Calculated properties

When In5P2As3 (alloy, F-43m) is measured, the band gap is 0.79 eV (film, 77 K, photoluminescence).
Q: What does HSE06 give for In5P2As3 in Imm2?
A: The computed smallest direct gap is 0.760 eV.

Q: What does PBEsol give for SrPdCuGe2 in I-4m2?
A: The resistivity at 300 K is 24.0 μΩ cm.